1. AgCuPdSn (space group Pm): DFT-PBEsol volume 15.9 Å³/atom
2. HfZrSe₄ (space group P4̄m2): PET-OMAD-S (machine-learned potential) volume 23.2 Å³/atom
3. CsCl-type LiHg (space group Pm3̄m): DFT-PBE volume 18.9 Å³/atom; vs experiment: volume 17.76 Å³/atom (diffraction)
4. CrMoO6 (space group P4212): DFT-PBEsol (remark: doubtful: it relaxed to a cell whose proportions differ from the given one's by over 8%) volume 13.6 Å³/atom
5. NbNiSi (space group F4̄3m), at 3 GPa: PET-OMAD-S (machine-learned potential) volume 14.5 Å³/atom
6. Na₂MgSn (space group P6₃/mmc): DFT-PBEsol volume 27.2 Å³/atom; vs experiment: volume 27.85 Å³/atom (293 K, diffraction)
7. TiCrN₂ (space group P3̄m1), (0001)-plane biaxial strain: +0.5%: DFT-PBEsol volume 8.9 Å³/atom
8. LaSb₂ (lanthanum diantimonide) (space group Cmcm), (001)-plane biaxial strain: +0.5%: DFT-PBEsol volume 28.5 Å³/atom
9. Cr₃Ir (space group Pm3̄n): DFT-PBEsol volume 12.1 Å³/atom; vs experiment: volume 12.85 Å³/atom (diffraction)
10. Na₃OCl (space group Pm3̄m), (001)-plane biaxial strain: -1%: MACE-MPA-0+D3(BJ) (machine-learned potential) volume 17.9 Å³/atom; vs experiment: unstrained Na3OCl (Pm-3m): volume 18.18 Å³/atom (diffraction)
11. LaYTi₂O₆ (space group P3̄m1): MACE-MPA-0 (machine-learned potential) volume 13.6 Å³/atom
12. rhombohedral lithium niobate (space group R3c): DFT (LDA) volume 10.2 Å³/atom; vs experiment: volume 10.62 Å³/atom (293 K, diffraction)
13. CoO (cobalt(II) oxide) (space group I4̄m2): CHGNet 0.3.0 (machine-learned potential) (remark: doubtful) volume 12.2 Å³/atom; vs experiment: CoO (Fm-3m): volume 9.71 Å³/atom (diffraction)
14. Li₄AlTaO₆ (space group Amm2), (100)-plane biaxial strain: -1.5%: PET-MAD-S 1.6 (machine-learned potential) volume 10.3 Å³/atom
15. BaPbSn₂O₆ (space group Amm2): MACE-MPA-0 (machine-learned potential) volume 14.5 Å³/atom
16. Ga₄As₃P (space group Cm), (001)-plane biaxial strain: -3%: GFN1-xTB (tight binding) volume 22.7 Å³/atom